At the HSE06@PBE level, MoSnSi [P3$_2$12] (-1% biaxial strain in the (0001) plane) shows a computed band gap of 0.58 eV.

According to DFT (PBEsol), NaLiSb$_2$Se$_4$ [Pmm2] has a volume of 24.0 Å³ per atom.

At the DFT (PBEsol) level, PtGe$_2$ [Pnnm] shows a volume of 17.4 Å³ per atom. In the lab, it shows a volume of 17.39 Å³/atom (diffraction).

According to DFT (PBE), La2Mn10Ni [I4/mmm] has a net magnetic moment of 0.68 μB per atom.

According to SevenNet-0 (machine-learned potential), La$_2$BiAlO$_6$ [C2/m] has a formation energy of -2.72 eV per atom.

According to DFT (PBE), TlInSSe [P4/mmm] has a volume of 25.5 Å³ per atom.

At the DFT (PBE) level, InSnO$_3$Br [Pmmm] shows a computed band gap of 0.00 eV.

According to LDA (VWN), TiW [Pm$\bar{3}$m] has a computed band gap of 0.00 eV.

According to PET-OMat-S (machine-learned potential), Sc$_2$GeSb$_2$Te$_7$ [P$\bar{3}$m1] (remark: doubtful: it includes the strain energy of another functional's geometry) has a formation energy of -0.54 eV per atom.

According to PW91, wurtzite CdS [P63mc] (+3% biaxial strain in the (0001) plane) has a computed smallest direct gap of 0.952 eV. When unstrained CdS (P63mc) is measured, the band gap is 2.4 eV (295 K).

According to DFT (PBEsol), Ba$_3$ZrTi$_2$O$_9$ [P4/mmm] (+4.5% shear strain between [100] and [001]) has an energy relative to the unstrained cell of 9.013 meV/atom and a shear stress of 4.833 GPa.

According to HSE06 hybrid DFT, Mn$_2$AsCl [P$\bar{6}$m2] has a computed band gap of 1.52 eV.

According to WC, VC [P-6m2] (remark: without LO-TO splitting) has a highest zone-center phonon frequency of 529 cm⁻¹.

At the r2SCAN meta-GGA level, CuPt [P-6m2] (on the lattice of NiPt) shows a computed band gap of 0.00 eV.

At the DFT-LDA level, Li$_4$AgCl$_5$ [R$\bar{3}$m] (-1% uniaxial strain along [11-20]) shows a volume of 16.3 Å³ per atom.

At the optB86b-vdW level, fcc Ac shows a Poisson's ratio (Hill average) of 0.258, a longitudinal speed of sound in a polycrystal of 2.292 km/s, a transverse speed of sound in a polycrystal of 1.308 km/s and an elastic Debye temperature of 123.2 K.

According to DFT (PBEsol), ScBi$_2$AlO$_6$ [R3] (+3% biaxial strain in the (0001) plane) has a volume of 12.7 Å³ per atom.

According to DFT (PBEsol), antiperovskite Ca$_3$NBi [Pm$\bar{3}$m] (remark: without LO-TO splitting) has a highest zone-center phonon frequency of 303 cm⁻¹.

At the r2SCAN meta-GGA level, MnFePt$_2$ [P4/mmm] (remark: not the ground state) shows a density of states at the Fermi level of 0.436 states/eV per atom, a spin polarisation near the Fermi level of -42.17 % and a largest spin moment on one atom of 4.001 μB.

At the DFT (PBEsol) level, Hf2SnGeO8 [P2/m] shows a mean electron effective mass of 0.35 electron masses.

According to r2SCAN+SOC, TlCl [Fm$\bar{3}$m] has a bulk modulus of 22 GPa. In experiments on TlCl (Pm-3m), the bulk modulus is 23.6 GPa.

At the DFT (PBE) level, PbSrHfSnO6 [Pmmm] (at 9 GPa) (remark: without LO-TO splitting) shows a highest zone-center phonon frequency of 844 cm⁻¹.

According to DFT (PBE), Li$_2$Pt$_7$Pd$_7$ [Cm] (+0.8% biaxial strain in the (010) plane) has a lattice constant a of 9.673 Å, a lattice constant b of 5.488 Å, a lattice constant c of 9.665 Å, a density of 14.56 g/cm³, a mean distance to the nearest neighbour of 2.741 Å and a shortest distance from Li to its first shell of neighbours of 2.744 Å.

According to SevenNet-l3i5 (machine-learned potential), Co$_3$PtSi$_4$ [R3] has an elastic constant C44 of 41.26 GPa.